First-principles data

zirconium tantalum silicide Zr3TaSi2 (No. 42)
functional: r2SCAN
magnetic moment: 0.00 Bohr magnetons per atom

Y2AsO (Pmmn)
functional: r²SCAN+rVV10, from the elastic constants
polycrystalline longitudinal sound velocity: 5.51 km s⁻¹
polycrystalline shear wave velocity vs: 3.11 km s⁻¹
Debye temperature (TD) derived from the elastic tensor: 369 K

copper magnesium indium telluride CuMgInTe3 (No. 8)
functional: HSE06
calculated direct gap Eg^dir: 1.42 eV
calculated E_gap with SO coupling: 1.23 eV

HgCd7In16Br32 (C2/m), (22-1) surface
functional: r2SCAN
E_surf: 0.12 J m⁻²

Bi2Si2O7 (No. 12)
functional: r2SCAN
optical permittivity ε_opt: 3.97
lowest optical phonon frequency at Γ: 59 cm^-1
highest Γ-point phonon frequency including LO–TO splitting: 1107 cm^-1

alpha-aluminium oxyhydroxide
functional: r²SCAN+rVV10
cell volume per atom: 7.3 Å^3/atom
measured: volume = 7.38 Å³/atom (diffraction)

AgNb8Mo3O30(O2) (No. 1)
functional: r2SCAN
remark: the magnetic order is undecided
largest local moment: 0.40 Bohr magnetons
saturation magnetisation μ_0M_s: 0.02 T
energy advantage of parallel spin alignment over the best alternative arrangement: 0.0 meV per magnetic atom

lithium cadmium tin telluride Li2CdSnTe4 (No. 82), (112) facet
functional: r²SCAN+rVV10
E_surf: 0.45 J m⁻²